We ran SCAN on O$_7$Pb$_3$Zr$_2$ in I4/mmm, tetragonal (remark: doubtful: it includes the strain energy of another functional's geometry) and found that its energy of formation is -2.43 eV/atom.
When Cd$_3$Hg$_3$P$_4$ in P-42m, tetragonal is calculated with GGA-PBE, the energy of formation is 0.31 eV/atom.
We ran r²SCAN on CGeSi$_2$ in P3m1, trigonal (remark: doubtful: it includes the strain energy of another functional's geometry) and found that its energy of formation is 0.37 eV/atom.
We ran optB88-vdW on GeHfSi$_3$W$_3$ in Pm, monoclinic (remark: doubtful: it includes the strain energy of another functional's geometry) and found that its energy of formation is -0.02 eV/atom.
When Pb$_3$S$_7$Zr$_2$ in I4/mmm, tetragonal is calculated with GGA-PBEsol, the energy of formation is -0.88 eV/atom.
When MgPbSe$_2$ in R3m, rhombohedral is calculated with MACE-MPA-0 (machine-learned potential), the energy of formation is -0.81 eV/atom.
We ran PET-OMat-S (machine-learned potential) on NbS$_2$Se$_2$Sn in P-6m2, hexagonal (remark: doubtful: it includes the strain energy of another functional's geometry) and found that its energy of formation is -0.43 eV/atom.
We ran PET-OMat-S (machine-learned potential) on Fe$_4$P in P-43m, cubic and found that its energy of formation is 0.52 eV/atom.
In the lab, YAlO3 (perovskite, Pnma) shows a formation enthalpy of -3.7589 eV/atom (298 K). We ran MACE-MPA-0 (machine-learned potential) on hexagonal YAlO3 in P63/mmc and found that its energy of formation is -3.38 eV/atom.
We ran GGA-PBEsol on Pb$_3$Se$_4$Sn in Pm-3m, cubic and found that its energy of formation is -0.50 eV/atom.
We ran LDA on SrGa2 in P6/mmm and found that its energy of formation is -0.53 eV/atom.
When Hg2BiBr in P3m1, trigonal is calculated with GGA-PBE, the energy of formation is -0.11 eV/atom.
We ran rSCAN on O$_6$Pb$_2$TiZr in P4mm, tetragonal (remark: doubtful: it includes the strain energy of another functional's geometry) and found that its energy of formation is -2.63 eV/atom.
When InLaSTe in R3m, rhombohedral is calculated with GGA-PBEsol, the energy of formation is -1.21 eV/atom.
When MoN$_4$WZr$_2$ in Cm, monoclinic is calculated with GGA-PBEsol, the energy of formation is -1.06 eV/atom.
When O$_6$Pb$_2$SnTi in Pmm2, orthorhombic is calculated with GGA-PBEsol (remark: doubtful: it includes the strain energy of another functional's geometry), the energy of formation is -1.87 eV/atom.
We ran SevenNet-0 (machine-learned potential) on PbS$_2$Zn in P-6m2, hexagonal (remark: doubtful: it includes the strain energy of another functional's geometry) and found that its energy of formation is -0.46 eV/atom.
When FeNiPtRe in Pmmm, orthorhombic is calculated with rSCAN (remark: not the ground state; doubtful: it includes the strain energy of another functional's geometry), the energy of formation is 0.09 eV/atom.
We ran PET-OMat-S (machine-learned potential) on Co2AgCu in P-6m2 and found that its energy of formation is 0.34 eV/atom.
When Mo$_3$N$_4$W in P-3m1, trigonal is calculated with GGA-PBE (remark: doubtful: it includes the strain energy of another functional's geometry), the energy of formation is -0.34 eV/atom.
We ran PET-OMat-S (machine-learned potential) on AsGaInP in Pmm2, orthorhombic and found that its energy of formation is -0.28 eV/atom.
We ran PET-MAD-S 1.6 (machine-learned potential) on erniggliite (As$_2$S$_6$SnTl$_2$) and found that its energy of formation is -0.42 eV/atom.
When NiPdV in Imm2, orthorhombic is calculated with PET-OMat-S (machine-learned potential), the energy of formation is -0.22 eV/atom.
We ran PET-OMAD-S (machine-learned potential) on MoP in P6$_3$/mmc, hexagonal (started as P63mc) and found that its energy of formation is -0.67 eV/atom.
When AuBiTeSe in R3m is calculated with PET-OMAD-S (machine-learned potential), the energy of formation is -0.12 eV/atom.
We ran WC on In$_2$N$_5$Sc$_3$ in R-3m, rhombohedral (remark: doubtful: it includes the strain energy of another functional's geometry) and found that its energy of formation is -1.17 eV/atom.
Measurements on HfO4Ti (orthorhombic alpha-PbO2 type, disordered, Pbcn) find a formation enthalpy of -2034 kJ/mol (powder, 298 K, oxide-melt solution calorimetry with tabulated oxide enthalpies). We ran MACE-MPA-0 (machine-learned potential) on HfO$_4$Ti in C2/m, monoclinic (C2/m order with 75% unlike pairs) and found that its energy of formation is -3.46 eV/atom.
When CrHSe$_2$ in Cmcm, orthorhombic is calculated with GGA-PBEsol, the energy of formation is -0.26 eV/atom.
We ran rev-vdW-DF2 on C$_4$Ta$_3$V in Pm-3m, cubic and found that its energy of formation is -0.62 eV/atom.
When BaI$_2$Na$_4$S$_2$ in P4/mmm, tetragonal is calculated with GGA-PBE, the energy of formation is -1.33 eV/atom.
We ran GGA-PBE on NiSb$_3$Sc$_5$ in P6$_3$/mcm, hexagonal and found that its energy of formation is -0.79 eV/atom.
When GaNbO$_4$ in P-4m2, tetragonal is calculated with optB88-vdW, the energy of formation is -2.51 eV/atom.